{"compound": "π-gadolinium orthoborate", "space_group": "#15", "measured": "volume = 11.34 Å³/atom (293 K, diffraction)", "method": "r²SCAN", "V/N [Å3/atom]": 11.3}